Crystal  Space group  System  Functional  Remark  Result  experiment
AgCu2  I4/mcm  -  PET-MAD-S 1.6 (machine-learned potential)  -  volume 14.9 A^3/atom  -
BaGe2O5  P-1  -  r²SCAN+D3(BJ)  -  electron effective mass 0.34 m0  -
CdSrCs2Cl6  Fm-3m  under biaxial strain of +0.8% in the (110) plane  r²SCAN  -  computed lowest direct band-gap energy E_dir 4.859 eV  -
MoSi2-type AlAu2  -  -  PBEsol  -  volume 16.1 A^3/atom  -
SnRbP  R3m  -  PBEsol  doubtful  static k value 12.0  -
cassiterite (SnO2)  -  under uniaxial strain of -1.2% in the [100] direction  PBEsol  -  min. optical phonon freq. at Γ (imag. as negative) 104.0 cm^-1; isotropic average of the lattice thermal conductivity tensor at room temperature 36.04 W/m-K; κL perpendicular to c at room temperature 30.73 W/m-K; c-axis lattice thermal conductivity at room temperature 46.67 W/m-K; mean κ_lat of the monoisotopic crystal at room temperature 37.84 W/m-K  unstrained SnO2 (P42/mnm): thermal conductivity 0.311 W/(cm K) (ceramic, 315 K, 98 wt% SnO2, bulk density 6.5 g/cm3), thermal conductivity 98 W/(m K) (along c, 300 K); unstrained SnO2 (rutile, P42/mnm): thermal conductivity 55 W/(m K) (in the basal plane)
Ge2Sn3  R3m  under biaxial strain of +3% in the (0001) plane  r²SCAN  without LO-TO splitting  highest-frequency Γ mode without LO–TO splitting 219 cm^-1  -
tetragonal WO3  P4/ncc  under uniaxial strain of -3% in the [110] direction  PBEsol  without LO-TO splitting  highest-frequency Γ mode without LO–TO splitting 1064 cm^-1  -